Relaxed structures from a DFT study of Ni on Zr's site in ZrO2 (P42/nmc)

They can include metastable forms and reference structures, such as a clean host or a free molecule. Learned potentials proposed many of the starting structures, and made any amorphous part.

A periodic cell (1 Ni, 40 O and 19 Zr atoms, charge +6), relaxed in DD-RSH-CAM with forces of up to 0.22 eV/Å left:
60
Lattice="3.6008 7.2017 -5.2272 3.6008 7.2017 5.2272 7.2017 -3.6008 -5.2272" pbc="T T T"
O 9.955 2.845 -7.968
O 10.057 5.917 -7.923
O 7.964 4.425 -7.592
Zr 6.127 4.471 -6.55
Zr 9.624 4.409 -6.422
Zr 9.939 7.818 -6.445
O 6.026 2.621 -5.5
O 6.157 6.271 -5.514
O 13.381 9.946 -5.397
O 10.028 2.749 -5.269
O 9.985 6.101 -5.238
O 8.092 1.027 -5.122
O 4.344 4.541 -5.085
O 7.959 4.447 -5.02
O 8.085 7.989 -5.019
O 11.799 7.963 -5.011
Zr 8.004 -0.76 -4.112
Zr 4.424 6.318 -4.064
Zr 4.446 2.798 -4.048
Zr 8.151 9.793 -4.023
Zr 11.73 9.864 -3.96
Zr 8.023 2.71 -3.868
Zr 7.968 6.313 -3.845
Zr 4.62 -1.136 -3.661
Zr 11.599 6.352 -3.703
O 6.185 9.508 -3.184
O 6.229 2.688 -2.888
O 6.138 6.771 -2.888
O 9.924 9.796 -2.918
O 9.725 2.644 -2.694
O 9.813 6.398 -2.689
O 8.026 0.748 -2.464
O 4.487 4.46 -2.521
O 7.95 11.597 -2.493
O 7.972 4.592 -2.402
O 11.817 8.047 -2.449
O 8.074 8.231 -2.402
O 4.614 0.583 -2.329
Ni 6.413 8.387 -1.872
Zr 2.744 0.86 -1.433
Zr 6.243 4.154 -1.372
Zr 10.009 8.16 -1.411
Zr 2.832 4.612 -1.271
Zr 6.162 11.733 -1.282
Zr 9.799 4.581 -1.228
O 4.69 8.109 -1.126
O 6.634 9.789 -0.752
O 2.741 2.746 -0.43
O 6.327 2.486 -0.272
O 6.581 7.329 -0.3
O 9.767 6.446 -0.081
O 4.685 4.544 0.122
O 5.178 7.817 0.126
O 7.914 4.516 0.212
O 0.717 0.964 0.257
O 7.543 7.779 0.456
Zr 4.312 6.093 1.557
O 6.316 9.63 2.156
O 6.213 6.213 2.305
O 4.356 8.061 2.771

A periodic cell (1 Ni, 40 O and 19 Zr atoms, charge +6), relaxed in DD-RSH-CAM with forces of up to 0.15 eV/Å left:
60
Lattice="3.6008 7.2017 -5.2272 3.6008 7.2017 5.2272 7.2017 -3.6008 -5.2272" pbc="T T T"
O 9.96 2.836 -7.944
O 10.066 5.958 -7.889
O 7.971 4.433 -7.628
Zr 6.128 4.456 -6.552
Zr 9.627 4.398 -6.428
Zr 9.927 7.847 -6.417
O 5.912 2.592 -5.536
O 6.237 6.28 -5.507
O 13.347 9.985 -5.386
O 10.005 2.754 -5.225
O 9.92 6.099 -5.214
O 8.097 1.024 -5.102
O 7.924 4.379 -5.07
O 4.369 4.572 -5.089
O 8.1 7.997 -5.062
O 11.804 7.942 -5.031
Zr 8.15 9.834 -4.089
Zr 8.061 -0.768 -4.048
Zr 4.438 2.785 -3.985
Zr 7.899 6.218 -3.975
Zr 4.434 6.273 -4.024
Zr 11.679 9.925 -3.967
Zr 8.093 2.691 -3.819
Zr 4.634 -1.099 -3.655
Zr 11.543 6.375 -3.679
O 6.27 9.666 -3.229
O 6.266 2.78 -2.924
O 6.147 6.348 -2.862
O 9.909 9.834 -2.927
O 9.791 2.624 -2.671
O 9.748 6.479 -2.675
O 8.022 0.819 -2.45
O 4.407 4.378 -2.514
O 8.161 8.094 -2.492
O 7.958 11.604 -2.461
O 4.64 0.691 -2.392
O 8.082 4.529 -2.445
O 11.809 8.06 -2.441
Ni 6.347 8.232 -1.96
Zr 2.753 0.883 -1.452
Zr 6.261 4.258 -1.465
Zr 10.043 8.156 -1.36
Zr 2.811 4.642 -1.255
Zr 6.153 11.838 -1.27
Zr 9.797 4.63 -1.192
O 4.607 8.08 -1.064
O 6.692 9.824 -0.631
O 2.787 2.75 -0.523
O 6.364 2.545 -0.312
O 6.485 7.221 -0.242
O 9.808 6.446 -0.065
O 4.697 4.574 0.119
O 7.91 4.579 0.189
O 5.145 7.797 0.168
O 0.773 0.948 0.351
O 7.507 7.728 0.435
Zr 4.349 6.088 1.552
O 6.258 9.588 2.069
O 6.219 6.245 2.348
O 4.319 8.122 2.822

A periodic cell (40 O and 20 Zr atoms), relaxed in DD-RSH-CAM with forces of up to 0.10 eV/Å left:
60
Lattice="3.6008 7.2017 -5.2272 3.6008 7.2017 5.2272 7.2017 -3.6008 -5.2272" pbc="T T T"
O 9.89 2.722 -8.127
O 8.079 4.504 -7.539
Zr 6.293 4.507 -6.516
Zr 9.892 4.51 -6.535
O 6.289 2.707 -5.523
O 9.899 2.7 -5.513
O 6.302 6.299 -5.518
O 9.887 6.313 -5.518
O 13.504 9.902 -5.516
O 8.083 0.908 -4.927
O 4.486 4.503 -4.926
O 8.109 4.501 -4.924
O 8.071 8.113 -4.929
O 11.719 8.096 -4.929
Zr 8.097 -0.897 -3.927
Zr 4.502 2.696 -3.922
Zr 8.104 2.706 -3.912
Zr 4.494 6.303 -3.909
Zr 8.098 6.312 -3.919
Zr 11.703 6.297 -3.905
Zr 8.094 9.907 -3.909
Zr 11.697 9.897 -3.921
O 6.298 -0.937 -2.903
O 2.703 2.664 -2.907
O 6.299 2.726 -2.906
O 9.902 2.676 -2.9
O 6.299 6.269 -2.902
O 9.896 6.338 -2.908
O 6.295 9.93 -2.905
O 9.9 9.862 -2.91
O 4.516 0.895 -2.315
O 8.088 0.893 -2.314
O 4.485 4.512 -2.312
O 8.113 4.495 -2.312
O 4.511 8.088 -2.301
O 8.082 8.095 -2.314
O 11.716 8.094 -2.317
O 8.112 11.697 -2.316
Zr 2.7 0.907 -1.309
Zr 6.305 0.905 -1.3
Zr 2.697 4.51 -1.293
Zr 6.297 4.502 -1.317
Zr 9.898 4.495 -1.286
Zr 6.297 8.094 -1.294
Zr 9.902 8.098 -1.312
Zr 6.299 11.696 -1.304
O 2.684 2.711 -0.292
O 6.308 2.698 -0.294
O 6.301 6.3 -0.287
O 9.917 6.297 -0.292
O 6.312 9.892 -0.292
O 0.911 0.896 0.302
O 4.507 4.5 0.3
O 8.103 4.501 0.303
O 4.484 8.104 0.306
O 8.122 8.095 0.303
Zr 4.496 6.304 1.312
Zr 8.097 6.297 1.318
O 6.295 6.334 2.322
O 4.483 8.112 2.92

A periodic cell (1 Ni, 40 O and 19 Zr atoms, charge +6, net moment 2 μB), relaxed in HSE06 with forces of up to 0.41 eV/Å left:
60
Lattice="3.6008 7.2017 -5.2272 3.6008 7.2017 5.2272 7.2017 -3.6008 -5.2272" pbc="T T T"
O 9.992 2.841 -7.979
O 10.07 5.961 -7.902
O 8.008 4.387 -7.552
Zr 6.11 4.431 -6.562
Zr 9.69 4.417 -6.375
O 6.186 6.242 -5.512
O 5.99 2.574 -5.428
O 13.371 9.965 -5.402
O 9.962 2.667 -5.291
O 9.834 6.21 -5.263
O 8.063 0.994 -5.143
O 11.862 7.896 -5.057
O 8.021 8.042 -5.099
O 7.978 4.417 -4.992
Zr 8.012 -0.773 -4.086
Zr 4.416 6.302 -4.085
Zr 8.084 9.815 -4.011
Zr 8.052 2.671 -3.889
Zr 4.533 2.815 -3.868
Zr 7.985 6.312 -3.907
Zr 11.72 9.825 -3.918
Zr 11.579 6.282 -3.764
Zr 4.637 -1.187 -3.609
O 2.718 2.481 -3.075
O 6.149 9.522 -3.134
O 6.101 6.783 -2.939
O 9.893 9.838 -2.857
O 6.302 2.691 -2.771
O 9.762 2.707 -2.71
O 9.846 6.38 -2.696
O 4.609 0.695 -2.468
O 8.05 0.806 -2.492
O 4.543 4.463 -2.506
O 11.812 8.1 -2.47
O 8.086 8.182 -2.469
O 7.914 11.593 -2.485
O 7.983 4.672 -2.379
Ni 6.391 8.25 -1.859
Zr 2.742 0.871 -1.406
Zr 10.013 8.152 -1.419
Zr 6.317 0.694 -1.264
Zr 6.311 4.213 -1.279
Zr 2.819 4.61 -1.311
Zr 6.165 11.843 -1.312
Zr 9.807 4.631 -1.237
O 4.654 8.178 -1.125
O 6.699 9.671 -0.722
O 6.797 7.007 -0.595
O 2.778 2.774 -0.411
O 6.376 2.485 -0.198
O 9.741 6.442 -0.075
O 4.734 4.585 0.145
O 7.922 11.701 0.136
O 7.921 4.501 0.245
O 0.746 0.968 0.253
O 7.484 7.557 0.309
O 4.687 8.071 0.287
Zr 4.357 6.194 1.487
O 6.232 6.176 2.336
O 4.401 8.073 2.84

A periodic cell (1 Ni, 40 O and 19 Zr atoms, charge +5, net moment 5 μB), relaxed in HSE06 with forces of up to 0.13 eV/Å left:
60
Lattice="3.6008 7.2017 -5.2272 3.6008 7.2017 5.2272 7.2017 -3.6008 -5.2272" pbc="T T T"
O 9.968 2.833 -8.004
O 10.066 5.946 -7.947
O 8.003 4.411 -7.58
Zr 6.138 4.452 -6.578
Zr 9.655 4.424 -6.398
O 6.005 2.601 -5.49
O 6.202 6.262 -5.538
O 13.365 9.951 -5.429
O 9.935 2.67 -5.319
O 9.862 6.202 -5.295
O 8.044 0.997 -5.134
O 4.368 4.534 -5.096
O 11.852 7.909 -5.051
O 7.973 4.43 -5.003
O 7.997 8.05 -5.043
Zr 8.04 -0.769 -4.101
Zr 4.454 6.281 -4.05
Zr 4.483 2.83 -3.952
Zr 8.097 9.818 -3.99
Zr 11.726 9.834 -3.95
Zr 8.038 2.684 -3.901
Zr 7.96 6.322 -3.875
Zr 11.571 6.268 -3.772
Zr 4.626 -1.158 -3.685
O 6.177 9.69 -3.105
O 6.123 6.551 -2.885
O 9.903 9.862 -2.894
O 6.254 2.695 -2.841
O 9.765 2.682 -2.749
O 9.844 6.321 -2.722
O 8.017 0.829 -2.482
O 4.473 4.431 -2.502
O 8.133 8.14 -2.466
O 11.783 8.081 -2.478
O 7.944 11.609 -2.465
O 4.595 0.631 -2.364
O 8 4.587 -2.382
Ni 6.333 8.29 -1.83
Zr 9.975 8.14 -1.45
Zr 2.739 0.867 -1.395
Zr 6.271 4.208 -1.351
Zr 6.304 0.688 -1.267
Zr 2.772 4.6 -1.313
Zr 9.808 4.601 -1.25
Zr 6.155 11.831 -1.335
O 4.631 8.012 -1.074
O 6.63 9.804 -0.582
O 2.723 2.766 -0.434
O 6.995 7.153 -0.36
O 6.35 2.494 -0.245
O 9.762 6.401 -0.121
O 4.721 4.578 0.134
O 7.917 4.481 0.227
O 0.779 0.944 0.313
O 4.666 8.029 0.34
O 7.747 7.823 0.438
Zr 4.355 6.173 1.471
O 6.305 9.654 2.136
O 6.24 6.185 2.278
O 4.403 8.052 2.868

A periodic cell (1 Ni, 40 O and 19 Zr atoms, charge +5, net moment 1 μB), relaxed in HSE06 with forces of up to 0.27 eV/Å left:
60
Lattice="3.6008 7.2017 -5.2272 3.6008 7.2017 5.2272 7.2017 -3.6008 -5.2272" pbc="T T T"
O 9.984 2.839 -7.996
O 10.069 5.952 -7.943
O 8.012 4.404 -7.568
Zr 6.129 4.448 -6.57
Zr 9.693 4.428 -6.396
O 5.975 2.59 -5.488
O 6.221 6.276 -5.544
O 13.358 9.961 -5.424
O 9.942 2.674 -5.314
O 9.855 6.213 -5.295
O 8.045 1.001 -5.132
O 4.396 4.557 -5.085
O 8.02 8.047 -5.054
O 7.97 4.425 -5.005
O 11.84 7.921 -5.044
Zr 8.042 -0.776 -4.092
Zr 4.475 6.289 -4.028
Zr 8.079 9.811 -3.983
Zr 8.057 2.69 -3.88
Zr 4.472 2.822 -3.937
Zr 7.953 6.296 -3.9
Zr 11.716 9.847 -3.948
Zr 11.558 6.274 -3.777
Zr 4.638 -1.17 -3.648
O 6.147 9.554 -3.092
O 6.153 6.408 -2.87
O 9.904 9.851 -2.897
O 6.269 2.715 -2.843
O 9.793 2.665 -2.743
O 9.823 6.361 -2.724
O 8.035 0.826 -2.478
O 4.446 4.392 -2.497
O 11.792 8.085 -2.472
O 8.095 8.184 -2.458
O 7.933 11.583 -2.472
O 4.604 0.669 -2.408
O 8.048 4.544 -2.389
Ni 6.397 8.283 -1.797
Zr 2.738 0.878 -1.405
Zr 6.272 4.246 -1.375
Zr 9.986 8.146 -1.443
Zr 6.311 0.71 -1.257
Zr 2.769 4.604 -1.302
Zr 6.159 11.841 -1.312
Zr 9.814 4.602 -1.237
O 4.641 8.166 -1.119
O 6.683 9.837 -0.553
O 6.867 7.112 -0.469
O 2.729 2.769 -0.396
O 6.363 2.517 -0.258
O 9.763 6.415 -0.109
O 4.722 4.593 0.128
O 7.913 4.51 0.231
O 0.782 0.941 0.308
O 4.656 8.052 0.304
O 7.628 7.718 0.374
Zr 4.367 6.172 1.458
O 6.29 9.642 2.147
O 6.236 6.184 2.294
O 4.393 8.071 2.863

A periodic cell (1 Ni, 40 O and 19 Zr atoms, charge +4), relaxed in HSE06 with forces of up to 0.16 eV/Å left:
60
Lattice="3.6008 7.2017 -5.2272 3.6008 7.2017 5.2272 7.2017 -3.6008 -5.2272" pbc="T T T"
O 10.006 2.847 -8.058
O 9.893 6.171 -7.941
O 8.067 4.426 -7.605
Zr 6.298 4.416 -6.504
Zr 9.917 4.385 -6.522
O 6.347 6.21 -5.455
O 6.275 2.609 -5.407
O 10.025 2.645 -5.376
O 13.51 10.001 -5.4
O 10.045 6.14 -5.317
O 8.172 0.827 -4.958
O 4.418 4.437 -5.015
O 8.169 4.376 -5.04
O 8.249 8.004 -4.873
O 11.747 8.129 -4.907
Zr 8.244 6.139 -4.026
Zr 4.484 6.229 -3.998
Zr 8.274 9.939 -4.045
Zr 4.504 2.606 -3.934
Zr 8.121 2.624 -3.877
Zr 11.789 6.296 -3.868
Zr 11.735 9.944 -3.883
Zr 8.041 -0.965 -3.78
O 6.376 6.407 -2.94
O 6.411 10.06 -2.86
O 2.776 2.6 -2.842
O 6.327 2.717 -2.832
O 9.92 9.678 -2.804
O 9.872 2.616 -2.75
O 9.805 6.545 -2.709
O 4.562 4.536 -2.445
O 8.174 4.501 -2.442
O 7.154 8.95 -2.353
O 8.169 11.72 -2.373
O 4.603 0.848 -2.328
O 8.094 0.819 -2.331
O 11.911 8.098 -2.332
O 4.664 8.393 -2.043
O 6.385 6.512 -1.534
Zr 6.359 4.309 -1.387
Zr 2.734 0.888 -1.293
Zr 2.886 4.489 -1.276
Zr 6.303 11.769 -1.255
Zr 6.36 0.762 -1.183
Zr 9.851 4.591 -1.236
Zr 10.217 8.066 -1.23
Ni 6.134 8.274 -0.941
O 3.012 2.715 -0.278
O 6.349 2.626 -0.217
O 6.113 9.922 -0.228
O 9.936 6.316 -0.061
O 4.828 4.617 0.211
O 7.934 4.606 0.213
O 7.753 8.01 0.181
O 1.063 0.919 0.37
O 4.906 7.934 0.384
Zr 8.149 6.303 1.431
Zr 4.442 6.236 1.474
O 6.321 6.37 2.33
O 4.421 8.178 2.941
